HfZr<sub>2</sub>Ta<sub>5</sub>Si<sub>4</sub> (Cmm2, #35); revTPSS (remark: doubtful: it includes the strain energy of another functional's geometry); E<sub>form</sub> -0.71 eV/atom
CoRuGeSi (Pm); WC (remark: doubtful: it includes the strain energy of another functional's geometry); E<sub>form</sub> -0.36 eV/atom
WC-type NbN (P-6m2); AM05; E<sub>form</sub> -1.46 eV/atom; vs expt.: NbN (phase not stated): formation enthalpy = -56.2 kcal/mol (298 K)
Be<sub>3</sub>ZnS<sub>2</sub>Se<sub>2</sub> (P3m1, #156); MACE-MPA-0 (machine-learned potential); E<sub>form</sub> -0.85 eV/atom
BaAl<sub>2</sub>ZrO<sub>6</sub> (I-42m, #121); SevenNet-0 (machine-learned potential); E<sub>form</sub> -2.91 eV/atom
Mg<sub>4</sub>S<sub>2</sub>SeTe (R3m, #160); PET-OMAD-S (machine-learned potential); E<sub>form</sub> -1.18 eV/atom
PbAl2HfO6 (P4/mmm); r2SCAN; E<sub>form</sub> -2.79 eV/atom
orthorhombic iridium monosilicide; r2SCAN; E<sub>form</sub> -0.73 eV/atom; vs expt.: formation enthalpy = -129 kJ/mol
Sn<sub>7</sub>Si (Cm, #8); LAK (remark: doubtful: it includes the strain energy of another functional's geometry); E<sub>form</sub> 0.12 eV/atom
MgCdAl<sub>4</sub>O<sub>8</sub> (F-43m, #216); rSCAN (remark: doubtful: it includes the strain energy of another functional's geometry); E<sub>form</sub> -3.02 eV/atom
Sn<sub>2</sub>Si<sub>3</sub>C<sub>5</sub> (R3m, #160); PBE+D3(BJ) (remark: doubtful: it includes the strain energy of another functional's geometry); E<sub>form</sub> 0.28 eV/atom
CuAlCl<sub>4</sub> (cuprous aluminum tetrachloride) (Cmmm, #65); PET-OMat-S (machine-learned potential) (remark: doubtful: it relaxed to a cell whose proportions differ from the given one's by over 8%); E<sub>form</sub> -1.24 eV/atom